Calculations on γ-molybdenum monocarbide (P-6m2, #187) ((0001) in-plane biaxial strain of -1%) with PBEsol (remark: without LO-TO splitting) yield a top zone-centre optical mode of 626 1/cm.

With SevenNet-0 (machine-learned potential), we obtain for Co2TiAl (P4/mmm, #123) (remark: without LO-TO splitting) a top zone-centre optical mode of 295 1/cm.

Calculations on Ag2GeTe3 (Imm2, #44) with r2SCAN (remark: without LO-TO splitting) yield a top zone-centre optical mode of 224 1/cm.

Calculations on Au2AgZn (P4/mmm, #123) (pressure: 12 GPa) with HSE06 (remark: without LO-TO splitting) yield a top zone-centre optical mode of 201 1/cm.

Calculations on Mo2IrRh (P4/mmm, #123) with AM05 (remark: without LO-TO splitting) yield a top zone-centre optical mode of 205 1/cm.

Calculations on LaIr2B2N (I4/mmm) (+1.6% uniaxial strain along [001]) with r2SCAN (remark: without LO-TO splitting) yield a top zone-centre optical mode of 1019 1/cm.

Calculations on Bi3AsS3Te3 (Pm, #6) with rVV10 (remark: without LO-TO splitting) yield a top zone-centre optical mode of 218 1/cm.

Calculations on A15 V3As with HSEsol (remark: without LO-TO splitting) yield a top zone-centre optical mode of 309 1/cm.

With CHGNet 0.3.0+D3(BJ) (machine-learned potential), we obtain for F (fluorine) (P63/m, #176) (pressure: 4 GPa) (remark: doubtful: it relaxed to a cell whose proportions differ from the given one's by over 8%; without LO-TO splitting) a top zone-centre optical mode of 1027 1/cm.

Calculations on CdIr2Sn2 (P-3m1, #164) ((0001) in-plane biaxial strain of +2%) with PBEsol (remark: without LO-TO splitting) yield a top zone-centre optical mode of 206 1/cm.

Calculations on SrGeF6 (strontium hexafluorogermanate) (Fm-3m, #225) with PBEsol (remark: doubtful: two programs disagree under PBEsol; without LO-TO splitting) yield a top zone-centre optical mode of 654 1/cm.

With HSE06, we obtain for NbIrZn (P-6m2, #187) (remark: without LO-TO splitting) a top zone-centre optical mode of 258 1/cm.

Calculations on Ba2SiF8 (C2/m, #12) with PBEsol+D3 (remark: without LO-TO splitting) yield a top zone-centre optical mode of 787 1/cm.

With r2SCAN, we obtain for Rb2BaPtO4 (I-4m2) (on the lattice of K2BaPtO4) (remark: without LO-TO splitting) a top zone-centre optical mode of 744 1/cm.

With SevenNet-l3i5 (machine-learned potential), we obtain for FePd2Rh (I-4m2) (at 4 GPa) (remark: without LO-TO splitting) a top zone-centre optical mode of 213 1/cm.

With r2SCAN, we obtain for HfIn5 (Cmmm, #65) (remark: without LO-TO splitting) a top zone-centre optical mode of 152 1/cm.

With r2SCAN, we obtain for Ir5Pt3 (P4/mmm) (remark: without LO-TO splitting) a top zone-centre optical mode of 196 1/cm.

With SevenNet-l3i5 (machine-learned potential), we obtain for HfZr2C3 (P3m1) (-1.6% biaxial strain in the (0001) plane) (remark: without LO-TO splitting) a top zone-centre optical mode of 574 1/cm.

Calculations on hexagonal gadolinium oxide (P-3m1, #164) with PET-OMat-S (machine-learned potential) (remark: without LO-TO splitting) yield a top zone-centre optical mode of 459 1/cm. In the lab, Gd2O3 (Ia-3) shows a highest zone-centre phonon of 569 cm⁻¹ (powder, Raman).

Calculations on CoIn2SnBi (P3m1) with PBEsol (remark: without LO-TO splitting) yield a top zone-centre optical mode of 204 1/cm.

With r2SCAN, we obtain for Ag2Pt5 (I4/mmm, #139) (remark: without LO-TO splitting) a top zone-centre optical mode of 183 1/cm.

Calculations on MgRh5 (R32) with r2SCAN (remark: without LO-TO splitting) yield a top zone-centre optical mode of 326 1/cm.

With WC, we obtain for HfAlC2 (P4/mmm, #123) (remark: without LO-TO splitting) a top zone-centre optical mode of 652 1/cm.

With MACE-MPA-0 (machine-learned potential), we obtain for ScMo5 (C2/m, #12) (remark: without LO-TO splitting) a top zone-centre optical mode of 268 1/cm.